Task: estimate the MS0 result for tetragonal Ag2CdGeTe4 [I-42m, #121].
Answer: average volume per atom 31.5 Å^3/atom

Q: What does r²SCAN give for monoclinic BeCdHgS3 [Cm, #8]?
A: The average volume per atom is 21.7 Å^3/atom.

Q: What does r2SCAN+rVV10 give for tetragonal CsKIn2Pb2 [P4mm, #99]?
A: The average volume per atom is 36.9 Å^3/atom.

Task: estimate the MS-B86bl result for monoclinic Hg2SnGeAs2P2 [C2, #5].
Answer: average volume per atom 25.6 Å^3/atom

Task: estimate the PBEsol result for orthorhombic Mn2FeNi [Pmm2, #25] (6 GPa).
Answer: average volume per atom 10.0 Å^3/atom

Q: What does PBEsol give for monoclinic MoNbCN [P21/m, #11]?
A: The average volume per atom is 10.6 Å^3/atom.

Q: What does r²SCAN give for monoclinic Ag2MgSnS3Se [Cm, #8]?
A: The average volume per atom is 24.7 Å^3/atom.

Q: What does rVV10 give for trigonal Hf2ZrSeTe5 [P3m1, #156] (4 GPa)?
A: The average volume per atom is 27.5 Å^3/atom.

Q: What does SevenNet-l3i5+D3(BJ) (machine-learned potential) give for orthorhombic BaTiF6 [Cmme, #67]?
A: The average volume per atom is 14.2 Å^3/atom.

Task: estimate the MACE-MPA-0 (machine-learned potential) result for Sb3AlN3P [P3m1] (remark: doubtful: it relaxed to a cell whose proportions differ from the given one's by over 8%).
Answer: average volume per atom 22.1 Å^3/atom

Q: What does r2SCAN+D3(BJ) give for As4Te4SeS [P2/m]?
A: The average volume per atom is 26.0 Å^3/atom.

Q: What does r²SCAN give for rhombohedral Pb4MgSe5 [R-3m, #166]?
A: The average volume per atom is 27.7 Å^3/atom.

In experiments on PbO2 (P42/mnm), the volume is 13.88 Å³/atom (diffraction).
Task: estimate the r²SCAN result for tetragonal PbO2 [I41/amd, #141].
Answer: average volume per atom 16.1 Å^3/atom

Task: estimate the HSE06 result for rhombohedral BaZnS2 [R-3m, #166].
Answer: average volume per atom 37.0 Å^3/atom

Experiment gives unstrained InAs (F-43m) a volume of 27.79 Å³/atom (diffraction).
Task: estimate the r²SCAN result for wurtzite InAs [P63mc, #186] (uniaxial strain ε = +0.8% along [0001]).
Answer: average volume per atom 28.6 Å^3/atom

Q: What does rVV10 give for monoclinic ZrW2S2Se4 [C2, #5]?
A: The average volume per atom is 21.8 Å^3/atom.

Measurements on BiSbO4 (C2/c) find a volume of 12.86 Å³/atom (293 K, diffraction).
Task: estimate the r²SCAN result for tetragonal BiSbO4 [I41/a, #88].
Answer: average volume per atom 13.6 Å^3/atom

Task: estimate the HSE06 result for monoclinic W2Ta3 [C2/m, #12].
Answer: average volume per atom 17.0 Å^3/atom

Q: What does PBEsol give for rhombohedral Ga2Al2BP5 [R3m, #160]?
A: The average volume per atom is 18.5 Å^3/atom.

Task: estimate the HSE06 result for orthorhombic Ga3BP3Sb [Amm2, #38].
Answer: average volume per atom 19.9 Å^3/atom

Q: What does rev-vdW-DF2 give for rhombohedral BS [R3m, #160]?
A: The average volume per atom is 13.7 Å^3/atom.

Task: estimate the r²SCAN result for orthorhombic SrCaY4Ag4Au2 [Imm2, #44].
Answer: average volume per atom 24.5 Å^3/atom

Q: What does PBEsol give for orthorhombic Al2NP [Pmc21, #26] (12 GPa)?
A: The average volume per atom is 13.6 Å^3/atom.

As measured, Pt (Fm-3m) has a volume of 15.09 Å³/atom (diffraction).
Task: estimate the PBEsol result for hexagonal Pt [P63/mmc, #194].
Answer: average volume per atom 15.1 Å^3/atom

Q: What does r²SCAN give for trigonal CsKLiInCl6 [P3m1, #156]?
A: The average volume per atom is 28.1 Å^3/atom.

Q: What does LDA give for ZnHgSSe [Cc]?
A: The average volume per atom is 23.3 Å^3/atom.

Q: What does PET-OMat-S+D3(BJ) (machine-learned potential) give for trigonal Ca2VI6 [P-31m, #162]?
A: The average volume per atom is 36.5 Å^3/atom.

In experiments on unstrained MgGeO3 (C2/c), the volume is 10.88 Å³/atom (293 K, diffraction).
Q: What does r²SCAN give for CaIrO3-type MgGeO3 ((010) plane strained biaxially by -2%)?
A: The average volume per atom is 8.8 Å^3/atom.

Q: What does MACE-MPA-0 (machine-learned potential) give for orthorhombic Nb2CN [Imm2, #44]?
A: The average volume per atom is 11.3 Å^3/atom.

Q: What does HSE06 give for cubic CaYIr4 [F-43m, #216] ((001) plane strained biaxially by +2%)?
A: The average volume per atom is 18.0 Å^3/atom.

Task: estimate the MACE-MPA-0 (machine-learned potential) result for trigonal BaCaZn2Ge2 [P-3m1, #164].
Answer: average volume per atom 24.6 Å^3/atom

Q: What does rev-vdW-DF2 give for orthorhombic SiSSe [Cmmm, #65]?
A: The average volume per atom is 24.6 Å^3/atom.